{"formula": "Pd5GaP", "sg": "P4/mmm", "xc": "DFT (PBEsol)", "volume [Å³ per atom]": 14.5}
{"formula": "LiTiRhPb", "sg": "F-43m", "xc": "optB88-vdW", "volume [Å³ per atom]": 16.8}
{"formula": "Sr4Ga6O12S", "sg": "I-43m", "case": "+1.5% biaxial strain in the (001) plane", "xc": "DFT (r2SCAN)", "volume [Å³ per atom]": 18.9}
{"formula": "IrRhSi2", "sg": "P21/m", "xc": "OFR2", "volume [Å³ per atom]": 13.8}
{"formula": "CuAgAs2O4", "sg": "P1", "xc": "DFT (r2SCAN)", "volume [Å³ per atom]": 16.0}
{"formula": "Lu3PBi2", "sg": "P-3m1", "xc": "DFT (PBEsol)", "volume [Å³ per atom]": 25.6}
{"formula": "B2PAs", "sg": "R3m", "case": "+2.4% biaxial strain in the (10-10) plane", "xc": "GFN1-xTB (tight binding)", "volume [Å³ per atom]": 13.0}
{"formula": "In2TiF6", "sg": "P-3m1", "xc": "WC", "volume [Å³ per atom]": 15.6}
{"formula": "ordered Si0.5Ge0.5", "sg": "R3m", "xc": "rMS-RPBEl", "volume [Å³ per atom]": 21.6}
{"formula": "Al3GaGe4Se4", "sg": "R-3m", "xc": "DFT (LDA)", "volume [Å³ per atom]": 23.4}
{"formula": "Zr2PdAu3", "sg": "P4mm", "xc": "MACE-MPA-0 (machine-learned potential)", "volume [Å³ per atom]": 18.8}
{"formula": "FeIrPt6", "sg": "I4/mmm", "case": "+1% biaxial strain in the (001) plane", "xc": "PET-OMat-S (machine-learned potential)", "volume [Å³ per atom]": 15.2}
{"formula": "AlN", "sg": "F-43m", "case": "under 9 GPa", "xc": "hybrid DFT (HSE06)", "volume [Å³ per atom]": 10.0, "lab value": "AlN (P63mc) at ambient pressure: volume 10.43 Å³/atom (diffraction)"}
{"formula": "YVNO", "sg": "P4/mmm", "xc": "hybrid DFT (HSE06)", "volume [Å³ per atom]": 12.4}
{"formula": "Co7Ni5", "sg": "Pmm2", "xc": "hybrid DFT (HSE06)", "remark": "doubtful: the cell isn't fully relaxed", "volume [Å³ per atom]": 11.8}
{"formula": "GaAl4As2Sb3", "sg": "I-4m2", "case": "under biaxial strain of -0.5% in the (001) plane", "xc": "DFT (r2SCAN)", "volume [Å³ per atom]": 26.6}